Computed values

| crystal | space group | case | functional | remark | result | experiment |
|---|---|---|---|---|---|---|
| rhombohedral BSiSbN₄ | No. 146 | - | PET-OMat-S (machine-learned potential) | - | softest optical mode frequency at q = 0 (negative if unstable) -74.61 1/cm | - |
| rhombohedral Mn₂GaLiO₆ | No. 146 | ferromagnetic | LMBJ | - | hole eff. mass (directional harmonic avg.) 3.951 m₀; maximum local spin moment 2.536 Bohr magnetons | - |
| cubic InCr₆P | No. 200 | - | PBEsol | - | Poisson's ratio (Hill) 0.279; polycrystalline longitudinal sound velocity 6.697 km s⁻¹; transverse elastic wave velocity in the polycrystal 3.708 km s⁻¹; θ_D from elastic constants 535.2 K | - |
| hexagonal YSiGe | No. 191 | - | r2SCAN+SOC | - | N(E) within ~0.4 eV of E_F 0.504 states/eV per atom | - |
| InAlS3 | P63/mmc | +2% biaxial strain in the (10-10) plane, other dimensions held | HSE06@PBE | - | computed bandgap energy 1.85 eV | - |
| rhombohedral KBrI₆ | No. 166 | - | PBEsol | without LO-TO splitting | highest phonon wavenumber at q = 0 (without LO–TO splitting) 191 1/cm | - |
| hexagonal Re₃TaSe₆Te₂ | No. 187 | - | HSE06+D3(BJ) | - | computed bandgap energy 0.00 eV | - |
| Ga4Fe4N | I4/mmm | - | PBEsol | - | formation energy from the elements 0.12 eV atom⁻¹ | - |
| cubic AlCoRhMn | No. 216 | - | PBEsol+DMFT | - | largest long-lived d-shell local moment in the paramagnetic state 3.547 Bohr magnetons; largest instantaneous d-shell magnetic moment 3.715 Bohr magnetons | - |
| Na2ThF6 | Immm | - | PBEsol | - | volume per atom 14.4 Å³ per atom | - |
| Ge7Si6C | R3m | - | MACE-MPA-0 (machine-learned potential) | - | formation energy from the elements 0.18 eV atom⁻¹ | - |
| rock-salt ZnS | Fm-3m | - | PBEsol+D3(BJ) | - | volume per atom 15.2 Å³ per atom | ZnS (16-layer polytype, P63mc): volume = 19.78 Å³/atom (diffraction) |